DFT results

* hexagonal MnBi (manganese bismuthide) [No. 194], under biaxial strain of +2.4% in the (0001) plane: DFT (PBEsol) DOS within ~0.2 eV of E_F 0.490 states/eV per atom, average Fermi velocity 5.372 10⁵ m/s, spin polarisation near the Fermi level 11.03 %, largest atomic spin magnetic moment 3.313 μB, direction-averaged in-plane stress σ_ip (positive for tension) 2.711 GPa [experimental value: unstrained MnBi (P63/mmc): ordered moment = 3.5 μB (single crystal, for Mn, 300 K, single-crystal neutron diffraction)]
* orthorhombic ordered Sn0.5Ge0.5 [No. 44], uniaxial strain ∥ [010]: +2.4%: DFT (r2SCAN) DOS within ~0.2 eV of E_F 0.062 states/eV per atom, strain-induced change in total energy 4.120 meV atom⁻¹, axial stress under uniaxial loading (tensile positive) 1.957 GPa
* fluorite-type scandium(II) hydride [No. 225]: DFT (r2SCAN) DOS within ~0.2 eV of E_F 0.219 states/eV per atom, average Fermi velocity 6.051 10⁵ m/s
* B2 W0.5Mo0.5: MS2 DOS within ~0.2 eV of E_F 0.488 states/eV per atom, average Fermi velocity 6.451 10⁵ m/s